Calculated properties

As1 Ga3 In1 N3 (P3m1) by PBE+D3(BJ) (remark: doubtful: it includes the strain energy of another functional's geometry) → energy of formation -0.13 eV/atom
BaSr2Sn3O6 (C2) by revPBE → energy of formation -1.83 eV/atom
Bi2Sb2SeTe5 (R3m) by r2SCAN+D3(BJ) (remark: doubtful: it includes the strain energy of another functional's geometry) → energy of formation -0.22 eV/atom
ordered Ta0.5Nb0.5WS4 (P1) by vdW-DF2 (remark: doubtful: it includes the strain energy of another functional's geometry) → energy of formation -1.10 eV/atom
ordered VSnS3.5Se0.5 (P3m1) by PBE+D3(BJ) → energy of formation -0.65 eV/atom
O4 Ta1 Tl1 (Cmc21) by DFT (PBEsol) (remark: doubtful: it includes the strain energy of another functional's geometry) → energy of formation -1.98 eV/atom
Ca2 Ga1 Mn1 O5 (Cc) by PBE+U → energy of formation -2.72 eV/atom
Bi5SbTe6 (P3m1) by PET-OMAD-S (machine-learned potential) (remark: doubtful: it includes the strain energy of another functional's geometry) → energy of formation -0.17 eV/atom
ordered Sn0.5Si0.5C (P3m1) by DFT (PBEsol) → energy of formation 0.41 eV/atom
O9 Sn2 Sr3 Zr1 (P-3m1) by DFT (PBEsol) (remark: doubtful: it includes the strain energy of another functional's geometry) → energy of formation -2.78 eV/atom
HfTiO4 (Pc) by WC (remark: doubtful: it includes the strain energy of another functional's geometry) → energy of formation -3.47 eV/atom; vs observed: HfTiO4 (orthorhombic alpha-PbO2 type, disordered, Pbcn): formation enthalpy -2034 kJ/mol (powder, 298 K, oxide-melt solution calorimetry with tabulated oxide enthalpies)
Ce3 O8 Sn1 (C2/m) by DFT (PBEsol) → energy of formation -2.95 eV/atom
H6 Hg1 Sr2 (I4/mmm) by AM05 (remark: doubtful: it includes the strain energy of another functional's geometry) → energy of formation -0.22 eV/atom
CSi9 (I-4) by DFT (PBEsol) → energy of formation 0.05 eV/atom
Au1 Bi1 Te2 (P3m1) by PW91 (remark: doubtful: it includes the strain energy of another functional's geometry) → energy of formation -0.01 eV/atom
B3NAs2 (P3m1) by DFT (PBE) → energy of formation 0.21 eV/atom
Au1 Li1 (R-3m) by PBE+D3 (remark: doubtful: it includes the strain energy of another functional's geometry) → energy of formation -0.36 eV/atom
Ga3 S1 Te2 (P-3m1), P-3m1 order with 17% unlike pairs by r2SCAN meta-GGA → energy of formation -0.25 eV/atom
O3 V1 Y1 (Pm-3m) by DFT (PBEsol) → energy of formation -2.82 eV/atom
Si7Ge4Sn3 (Cm) by DFT-LDA (remark: doubtful: it includes the strain energy of another functional's geometry) → energy of formation 0.09 eV/atom
Ge1 Ir1 Ni1 Si1 (P4mm) by rSCAN (remark: doubtful: it includes the strain energy of another functional's geometry) → energy of formation -0.30 eV/atom
ordered Cd0.2Mg0.8Se (I-4m2) by SevenNet-0+D3(BJ) (machine-learned potential) → energy of formation -1.10 eV/atom
S4 Sn1 W1, nanosheet by MACE-MPA-0 (machine-learned potential) → energy of formation -0.35 eV/atom
MoAg (Cmmm) by PW91 (remark: doubtful: it relaxed to a cell whose proportions differ from the given one's by over 8%) → energy of formation 0.49 eV/atom
Al1 B5 N5 P1 (P3m1) by rVV10 → energy of formation -0.52 eV/atom
Co1 F11 Na1 Zr2 (C2/m) by PBE+U → energy of formation -3.65 eV/atom
ZnHgSeTe (Pmm2) by PBEsol+D3 → energy of formation -0.22 eV/atom
Bi2 O1 Sr4 (I4/mmm) by LAK (remark: doubtful: it includes the strain energy of another functional's geometry) → energy of formation -1.59 eV/atom
LaAs (P63/mmc), started as NiAs type by DFT (PBE) → energy of formation -1.37 eV/atom; vs observed: LaAs (NaCl structure, Fm-3m): formation enthalpy -73 kcal/mol
F6 Ni1 Si1 (P4/mmm) by DFT-LDA → energy of formation -2.47 eV/atom
Co4Ag5Sn3 (P3m1) by DFT (PBEsol) → energy of formation 0.17 eV/atom
Al1 As1 Ga1 N1 (Pmm2) by PET-OMAD-S (machine-learned potential) → energy of formation -0.39 eV/atom